Computed values

ThAuH (space group Cmcm) was studied in r²SCAN, where its energy of formation equals -0.70 eV per atom.
Within r²SCAN, Hf3TaC4 (space group R-3m) is found to have an energy of formation of -1.01 eV per atom.
Within r²SCAN, LuPa3N4 (space group P4/nmm) is found to have an energy of formation of -1.83 eV per atom.
Within r²SCAN, CaGeO3 garnet is found to have an energy of formation of -2.54 eV per atom. Experiment gives CaGeO3 (P-1) a formation enthalpy of -1280 kJ/mol (298 K, thermochemical tables).
Within r2SCAN+rVV10, Zr2O3Te (space group P21/c) is found to have an energy of formation of -3.09 eV per atom.
AsPS3 (space group P21/c) was studied in r2SCAN+rVV10, where its energy of formation equals -0.18 eV per atom.
Within r²SCAN, BiAlSn2O8 (space group Immm) is found to have an energy of formation of -1.85 eV per atom.
La5Os2Si2Sb2O3Br (space group Amm2) was studied in r2SCAN+rVV10, where its energy of formation equals -2.09 eV per atom.
Within r²SCAN, Sc4Ru2ZnGa (space group P4/mmm) is found to have an energy of formation of -0.58 eV per atom.
BeCN2 (space group P-3c1) was studied in r²SCAN, where its energy of formation equals -0.58 eV per atom.
Within r²SCAN, ScHfCuAl3 (space group R3m) is found to have an energy of formation of -0.49 eV per atom.
BaBiInWO6 (space group P21/m) was studied in r²SCAN, where its energy of formation equals -2.10 eV per atom.